Simulation summary

Calculations on Zr substituting for Hf in Hf2Mo3Si (P63/mmc) (8.33% Zr) with HSE yield an electronic DOS in a window of about ±0.4 eV centered on the Fermi energy of 0.580 states/eV per atom. Calculations on Cd substituting for Ga (2-fold site) in ScNiGa4 (P21/m) (1 in 16) with r²SCAN yield an a of 3.984 Å, a unit cell dimension b of 6.509 Å, a lattice constant c of 7.655 Å, an avg. dopant–NN distance of 2.526 Å and a change in cell volume per atom of 1.362 %. Calculations on Rh2W (#141) with r2SCAN+SOC (remark: doubtful: it includes the strain energy of another functional's geometry) yield a formation energy per atom of -0.2 eV atom⁻¹. Calculations on a neutral vacancy on the tin sublattice (site 1 of 3) in CdO2Sn (#1) (supercell size: 24 atoms) with r2SCAN+D3(BJ) yield an average outward breathing displacement of the defect's nearest neighbours of 0.227 Å and a displacement d_max of the most displaced host atom of 0.409 Å. With WC, we obtain for a (001) surface slab of As2Zr3 (around 10 angstroms thick, outermost zirconium swapped out for tantalum) a work function of 3.8 eV. With LDA, we obtain for HfMoN2 (#149) an electronic DOS in a window of about ±0.4 eV centered on the Fermi energy of 0.331 states/eV per atom. With HSE, we obtain for the neutral indium self-interstitial in Au4In2Sb (#11) (28 atoms per supercell, pure elements as reference) (remark: doubtful: it includes the strain energy of another functional's geometry) an energy of formation of 0.8 eV. Calculations on the (10-10) face of Cu2Ni7 (#189) (5.9 Å thin film) with HSE (remark: doubtful) yield a work function of 4.3 eV. With SG4, we obtain for a (11-20) surface slab of AlW2 (parent-cubic {110} orientation, thickness of about 13 Å, with replacement of the outermost aluminum by copper) a work function of 4.8 eV. With r²SCAN, we obtain for the (110) face of IrNb5Rh4 (#123) (6.0 Å thin film) an electronic DOS in a window of about ±0.2 eV centered on the Fermi energy of 0.977 states/eV per atom. With GGA-PBEsol, we obtain for a (110) film of TiPt (about 8 Å thick) an a of 4.826 Å, a unit cell dimension b of 5.330 Å, a mean nearest-neighbour distance of 2.546 Å and a separation of the outermost nuclei along the surface normal of 6.851 Å. Calculations on the (001) face of Ag4Al7 (#12) (19.7 Å thin film) with EAM (force field) yield a γ_surf of 1.1 J/m². Calculations on a neutral Al vacancy (site 1 of 3) in Ga3Al3PAs5 (Pm) (24-atom cell, from the pure elements) with LAK (remark: doubtful: it includes the strain energy of another functional's geometry) yield an energy of formation of 4.1 eV. With GGA-PBEsol, we obtain for Ge substituting for Al in Ti6Al2N (P-3m1) (1 in 6) an electronic DOS in a window of about ±0.4 eV centered on the Fermi energy of 0.988 states/eV per atom. Calculations on NiPt3Rh (#8) with GGA-PBEsol yield a spin polarization near the Fermi level of -10.29 %, a largest local magnetic moment (spin contribution) of 0.496 μB and an energy of mixing ΔE_mix (reference states: RhNi4 and RhPt4, both in space group I4/m) of -28.44 meV atom⁻¹. Calculations on Au3Pt5Ti (#44) with r²SCAN yield a formation energy per atom of -0.3 eV atom⁻¹. Calculations on Ag2Nb2SeS5 (Cm) with r²SCAN yield a formation energy per atom of -0.8 eV atom⁻¹. With HSE, we obtain for Ga substituting for Si (site 3 of 5) in Sn3Si5Ge8 (Pm) (1 in 10) a computed widest gap in the density of states around EF of 0.438 eV and a computed occupied-unoccupied gap of 0.000 eV. Calculations on the (110) face of Cu5La4Y (#123) (7.5 Å thin film) with r²SCAN yield a film thickness t from the outermost nuclear positions of 5.207 Å and a shortest interatomic distance of 2.791 Å. Calculations on neutral antimony on the calcium site (3-fold site) in Ca5P2Sb (#140) (supercell size: 32 atoms) with HSE yield an electronic DOS in a window of about ±0.4 eV centered on the Fermi energy of 0.186 states/eV per atom. With BEEF-vdW, we obtain for the (010) surface of Mg2ZrIr3 (Cmmm) (6.7 Å film) (remark: doubtful) an electronic DOS in a window of about ±0.2 eV centered on the Fermi energy of 0.756 states/eV per atom. With AM05, we obtain for MgAlInTe4 (Ama2) (remark: doubtful: it includes the strain energy of another functional's geometry) an energy of mixing ΔE_mix (reference states: MgAl2Te4 and MgIn2Te4, both in space group Ama2) of 4.811 meV atom⁻¹. Calculations on the (110) surface of Ti5Co3Al2 (P4/mmm) (6.1 Å film) with BEEF-vdW (remark: doubtful: it includes the strain energy of another functional's geometry) yield a γ_surf of 1.9 J/m². Calculations on Fe2O5Ti (#15) with PBE0-1/3 yield a computed widest gap in the density of states around EF of 5.312 eV, a computed occupied-unoccupied gap of 5.312 eV and a largest local magnetic moment (spin contribution) of 4.113 μB. Experimentally, Fe2O5Ti (pseudobrookite, Cmcm) has a band gap of 2.3 eV (single crystal, approximate value). With HSE, we obtain for tin at the aluminum position in AlCu2GaTe4 (#82) (1-in-4 replacement) a computed widest gap in the density of states around EF of 0.485 eV and a computed occupied-unoccupied gap of 0.000 eV. In experiments on AlCu2GaTe4 (alloy, I-42d), the band gap is 1.45 eV (nanostructure). With PET-OMAD-S+D3(BJ) (machine-learned potential), we obtain for Cd4HgMgTe8Zn2 (#44) a transverse elastic wave velocity in the polycrystal of 1.547 km s⁻¹ and an elastic Debye temperature θD of 164.4 K. Calculations on HfMn4As2 (P42/mnm) with HSE (remark: doubtful: it includes the strain energy of another functional's geometry) yield a formation energy per atom of 0.3 eV atom⁻¹. Calculations on BaO6PbTi2 (#25) with HISS yield an electron effective mass m* of 0.80 mₑ. Calculations on neutral lanthanum on the rhodium site in GeLa5Rh2 (#69) (supercell size: 32 atoms) with optB86b-vdW yield an electronic DOS in a window of about ±0.4 eV centered on the Fermi energy of 1.026 states/eV per atom. Calculations on Hf6HgPb2 (#189) with r²SCAN yield a formation energy per atom of -0.1 eV atom⁻¹. Calculations on the (100) surface of Al5P2AsSb2 (Imm2) (6.1 Å film) with GGA-PBEsol (remark: doubtful) yield a work function of 5.2 eV. With r²SCAN, we obtain for Ge4Hf3Ti4Zr (#38) a volume of 18 Å³ per atom.